Task: estimate the HSEsol result for the V$_{\mathrm{Ni}}^{0}$ defect in hexagonal NiTiSi (P-62m) (27 atoms per supercell).
Answer: density of states within about 0.4 eV of the Fermi energy 0.406 states/eV per atom

Task: estimate the PBEsol result for the Y$_{\mathrm{Sc}}$ defect (next to 12 Ga) in orthorhombic Ga$_{9}$Cu$_{2}$Sc$_{3}$ (Immm) (doped with 16.7% yttrium).
Answer: density of states within about 0.4 eV of the Fermi energy 0.338 states/eV per atom

Q: What does BEEF-vdW give for the Al$_{\mathrm{S}}$ defect (3-fold site) in monoclinic Sb$_{2}$AsS$_{2}$ (C2/m) (doped with 5% aluminum)?
A: The density of states within about 0.4 eV of the Fermi energy is 0.143 states/eV per atom.

Task: estimate the HSE06 result for tetragonal AlZnAg$_{2}$Te$_{4}$ (I-4).
Answer: density of states within about 0.4 eV of the Fermi energy 0.481 states/eV per atom

Task: estimate the optB88-vdW result for cubic PtCr$_{4}$Mo (F-43m).
Answer: density of states within about 0.4 eV of the Fermi energy 0.981 states/eV per atom

Q: What does mTASK give for monoclinic molybdenum(IV) telluride (P2$_{1}$/m)?
A: The density of states within about 0.4 eV of the Fermi energy is 0.241 states/eV per atom.

Q: What does r2SCAN-L give for tetragonal AlLa$_{2}$Ge$_{2}$ (P4/mbm)?
A: The density of states within about 0.4 eV of the Fermi energy is 0.501 states/eV per atom.

Task: estimate the v2-sregTM result for tetragonal V$_{2}$MgO$_{4}$ (I4$_{1}$/amd).
Answer: density of states within about 0.4 eV of the Fermi energy 0.453 states/eV per atom and largest single-site spin moment (m$_{max}$) 1.657 Bohr magnetons
As measured, it has an ordered moment of 0.7 μB (for V, neutron diffraction).

Q: What does PBEsol give for the H$_{\mathrm{O}}$ defect (site 2 of 3) in tetragonal Ti$_{8}$CO$_{4}$ (P-4m2) (1 of 8 replaced) (remark: doubtful: the average over energy may be far from the value at the Fermi level itself, and can even change the other way)?
A: The density of states within about 0.4 eV of the Fermi energy is 0.654 states/eV per atom.

Q: What does r2SCAN give for the Mn$_{\mathrm{Cr}}$ defect in tetragonal Cr$_{2}$LaSi$_{2}$C (P4/mmm) (1 of 8 replaced)?
A: The density of states within about 0.4 eV of the Fermi energy is 0.504 states/eV per atom, the spin polarization P close to the Fermi level is -1.64 %, the M$_{tot}$ per cell is 9.389 Bohr magnetons and the largest single-site spin moment (m$_{max}$) is 1.699 Bohr magnetons.

Q: What does SG4 give for the Zr$_{\mathrm{Ti}}$ defect in cubic SnPdTi$_{6}$ (Pm-3) (1 of 24 replaced)?
A: The density of states within about 0.4 eV of the Fermi energy is 1.250 states/eV per atom.

Task: estimate the r2SCAN+SOC result for the Ge$_{\mathrm{Si}}$ defect (next to 2 C) in tetragonal Si$_{4}$C (I4$_{1}$/amd) (1 of 40 replaced).
Answer: density of states within about 0.4 eV of the Fermi energy 0.081 states/eV per atom

Task: estimate the HSE06 result for trigonal Al$_{2}$WNb$_{3}$C$_{2}$ (P3m1).
Answer: density of states within about 0.4 eV of the Fermi energy 0.296 states/eV per atom

Task: estimate the r2SCAN result for the Ge$_{\mathrm{In}}$ defect (6-fold site) in trigonal InAgNi$_{2}$ (P-3m1) (1 of 9 replaced).
Answer: density of states within about 0.4 eV of the Fermi energy 0.758 states/eV per atom

Task: estimate the HSE06 result for the Ag$_{\mathrm{Nb}}$ defect in hexagonal Nb$_{3}$Te$_{4}$ (P6$_{3}$/m) (1 of 12 replaced).
Answer: density of states within about 0.4 eV of the Fermi energy 0.276 states/eV per atom

Task: estimate the vdW-DF2 result for ZrCuGe (Pnma).
Answer: density of states within about 0.4 eV of the Fermi energy 0.445 states/eV per atom

Task: estimate the vdW-DF-cx result for trigonal Sn$_{2}$Pb$_{7}$ (P-31m).
Answer: density of states within about 0.4 eV of the Fermi energy 0.470 states/eV per atom

Q: What does r2SCAN give for Nb substituting for Ta in Ta3W5 (Im-3m) (1 in 12)?
A: The density of states within about 0.4 eV of the Fermi energy is 0.537 states/eV per atom.

Q: What does PBEsol give for W substituting for Mo (site 1 of 3) in Ti5Mo3N4 (Pmm2) (1 in 6)?
A: The density of states within about 0.4 eV of the Fermi energy is 0.672 states/eV per atom.

Task: estimate the PBEsol result for tetragonal dicobalt germanide (P4/nmm).
Answer: density of states within about 0.4 eV of the Fermi energy 1.116 states/eV per atom, spin polarization P close to the Fermi level -59.68 % and largest single-site spin moment (m$_{max}$) 0.980 Bohr magnetons

Task: estimate the HSEsol+SOC result for the V$_{\mathrm{W}}^{0}$ defect (site 1 of 2) in hexagonal W$_{3}$Ti$_{2}$N$_{5}$ (P-6m2) (40 atoms per supercell).
Answer: density of states within about 0.4 eV of the Fermi energy 0.239 states/eV per atom

Task: estimate the PBEsol result for monoclinic Al$_{5}$Nb (C2/c) (remark: doubtful: the average over energy may be far from the value at the Fermi level itself, and can even change the other way).
Answer: density of states within about 0.4 eV of the Fermi energy 0.318 states/eV per atom

Task: estimate the HSE06 result for the Na$_{\mathrm{Sr}}$ defect in rhombohedral IrSr$_{3}$LiO$_{6}$ (R-3c) (1 of 12 replaced) (remark: doubtful: the cells may differ in a second way, such as a distortion that only some of them made, so their differences needn't come from the stated change).
Answer: density of states within about 0.4 eV of the Fermi energy 0.061 states/eV per atom and spin polarization P close to the Fermi level -99.50 %

Q: What does PBEsol give for Ta substituting for Zr (site 1 of 2) in HfZrMoN3 (P-6m2) (1 in 8)?
A: The density of states within about 0.4 eV of the Fermi energy is 0.514 states/eV per atom.